DFT results

CCr$_4$N$_7$Ti$_4$ [Amm2] by MACE-MPA-0 (machine-learned potential) -> mean atomic volume 8.9 Å^3/atom
bismuth indium gallium nitride (Bi$_3$InGa$_2$N$_6$) [P3m1] by DFT-PBEsol -> mean atomic volume 16.2 Å^3/atom
Cd3SSe2 [Immm] by PET-OMat-S (machine-learned potential) -> mean atomic volume 22.8 Å^3/atom
Co-Cu-Al compound CoCu$_3$Al$_3$ [R3m] by MACE-MPA-0 (machine-learned potential) -> mean atomic volume 12.9 Å^3/atom
lithium manganese cobalt oxide (Li$_4$MnCo$_3$O$_8$) [R-3m] by DFT-PBE -> mean atomic volume 8.3 Å^3/atom
Y-Zr-Pt compound YZrPt$_4$ [F-43m] by SevenNet-l3i5 (machine-learned potential) -> mean atomic volume 18.4 Å^3/atom
hafnium niobium chromium nitride (Hf$_2$Nb$_2$CrN$_5$) [I4/mmm] by DFT-PBEsol -> mean atomic volume 10.5 Å^3/atom
CdGe$_2$O$_4$Zn [P4mm], under an applied pressure of 3 GPa by rev-vdW-DF2 -> mean atomic volume 13.4 Å^3/atom
Co-Al compound CoAl [P-6m2] by r2SCAN+rVV10 -> mean atomic volume 11.9 Å^3/atom
tin strontium hafnium oxide (SnSrHf$_2$O$_6$) [P4/mmm], under an applied pressure of 3 GPa by TPSS -> mean atomic volume 13.8 Å^3/atom
ZrS2 [P63mc] by DFT (LDA) -> mean atomic volume 21.3 Å^3/atom
Ag5In4Sn [Cm], +2% biaxial strain in the (010) plane by PET-MAD-S 1.6 (machine-learned potential) -> mean atomic volume 21.8 Å^3/atom
ordered Ti$_{0.5}$Zr$_{0.5}$O$_2$ [I4$_1$/a] by MACE-MPA-0 (machine-learned potential) -> mean atomic volume 11.2 Å^3/atom
Cd4Hg2SSe5 [P3m1], +1.6% biaxial strain in the (11-20) plane by DFT-PBE -> mean atomic volume 29.8 Å^3/atom
Nb-W compound Nb$_2$W$_3$ [Fmmm] by PET-MAD-S 1.6 (machine-learned potential) -> mean atomic volume 16.7 Å^3/atom
S$_5$SeSn$_6$ [Amm2], under an applied pressure of 1 GPa by PET-OMAD-S (machine-learned potential) -> mean atomic volume 22.9 Å^3/atom
Sn3Si5 [R3m] by DFT-PBEsol -> mean atomic volume 25.1 Å^3/atom
S$_2$Se$_4$Sn$_3$ [C2/m], (100) biaxial strain, ε = +1.5% by optB88-vdW -> mean atomic volume 26.9 Å^3/atom
hexagonal NiS by DFT-r2SCAN -> mean atomic volume 13.2 Å^3/atom [measured: volume 13.71 Å³/atom (300 K, diffraction)]
MgSSeZn [Pmm2], +2% uniaxial deformation along [001] by PET-OMat-S (machine-learned potential) -> mean atomic volume 23.5 Å^3/atom
AlAs$_4$Ga$_5$P$_2$ [R3], under an applied pressure of 6 GPa by DFT-PBE -> mean atomic volume 21.3 Å^3/atom
Al$_2$BN$_4$Sb [Cm], under an applied pressure of 5 GPa by DFT-PBE -> mean atomic volume 10.5 Å^3/atom
MoP₄Ta₂W [No. 25], -0.5% uniaxial strain along [100] by DFT-PBEsol -> mean atomic volume 14.8 Å^3/atom
zirconium vanadium iron phosphide (Zr$_2$V$_3$Fe$_9$P$_7$) [P-6] by DFT-PBE -> mean atomic volume 12.3 Å^3/atom
Mg-Ag compound MgAg [Pm-3m] by DFT-r2SCAN -> mean atomic volume 17.9 Å^3/atom [measured: volume 18.00 Å³/atom (diffraction)]
ordered Sn$_{0.375}$Ge$_{0.375}$Si$_{0.25}$ [Pmm2] by PET-OMAD-S (machine-learned potential) -> mean atomic volume 26.2 Å^3/atom
CuGaO$_4$Si [Cc], (001) biaxial strain, ε = -1% by DFT-PBE -> mean atomic volume 11.7 Å^3/atom
ZrNbN2 [P4/mmm] by DFT-PBE -> mean atomic volume 11.4 Å^3/atom
tungsten molybdenum carbide (WMoC) [I-4m2], -1.6% uniaxial deformation along [110] by SevenNet-l3i5 (machine-learned potential) -> mean atomic volume 12.6 Å^3/atom
zirconium niobium ruthenium silicide (ZrNbRu$_2$Si$_2$) [Pm], under an applied pressure of 4 GPa by DFT-r2SCAN -> mean atomic volume 15.0 Å^3/atom
silver oxide (Ag$_2$O) [Fm-3m] by DFT-r2SCAN -> mean atomic volume 15.5 Å^3/atom [measured: Ag2O (Pn-3m): volume 17.50 Å³/atom (diffraction)]
K$_3$S$_4$Sb [Cmc2$_1$], (001) biaxial strain, ε = +2% by DFT-PBE -> mean atomic volume 31.8 Å^3/atom [measured: unstrained K3S4Sb (Cmc21): volume 29.12 Å³/atom (diffraction)]